Simulation summary

Calculations on PdNiGe in P4/nmm (+0.5% uniaxial strain along [110]) with PBEsol (remark: without LO-TO splitting) yield a highest phonon wavenumber at q = 0 (without LO–TO splitting) of 298 cm-1.
With LDA, we obtain for trigonal MgHgZnSe3 in P3m1 (-3% isotropic strain within the (11-20) plane) a strain energy of 12.01 meV/atom and an average of the two in-plane principal stresses (tension taken as positive) of -2.487 GPa.
With r²SCAN, we obtain for CdAlSbSe in R3m (-2.4% biaxial strain in the (0001) plane) a calculated minimum direct band gap of 0.796 eV.
With rVV10, we obtain for tetragonal BiSbOS2 in P4/nmm a lowest zone-centre optic mode frequency (negative when imaginary) of -138.8 cm-1.
With SCAN+rVV10, we obtain for ZnCo3Al2 in P4/mmm (on the lattice of MgCo3Al2) a density of states within about 0.2 eV of the Fermi energy of 0.325 states/eV per atom.
With PBEsol, we obtain for cubic Na3ScO3 in Pm-3m an atomic volume of 12.7 Å³ per atom.
Calculations on monoclinic MgCd2BeS4 in Pm with PBEsol (remark: without LO-TO splitting) yield a highest phonon wavenumber at q = 0 (without LO–TO splitting) of 528 cm-1.
With PET-OMat-S (machine-learned potential), we obtain for monoclinic Ti2TaVC4 in P2/m an atomic volume of 10.2 Å³ per atom.
Calculations on orthorhombic CdHg4Se5 in Imm2 with PBEsol yield a lowest zone-centre optic mode frequency (negative when imaginary) of 19.11 cm-1.
Calculations on anatase TiO2 in I41/amd (-1.6% isotropic strain within the (001) plane) with HSE06 yield a calculated energy band gap of 3.76 eV. Experiment gives unstrained TiO2 (anatase, I41/amd) a band gap of 3.14 eV (powder, single-beam photoacoustic spectroscopy).
With r²SCAN, we obtain for orthorhombic MnCoPtNi in Pmmm (+0.75% isotropic strain within the (001) plane) a density of states within about 0.2 eV of the Fermi energy of 0.511 states/eV per atom, an average Fermi velocity of 5.194 10⁵ m/s, a spin polarization around the Fermi energy of -31.64 %, a largest on-site spin moment of 3.861 Bohr magnetons, a strain energy of 0.856 meV/atom and an average of the two in-plane principal stresses (tension taken as positive) of 1.507 GPa.
With HSE06, we obtain for orthorhombic In2TeS in Pmn21 (uniaxially strained by +1.2% along [001]) a calculated minimum direct band gap of 1.702 eV.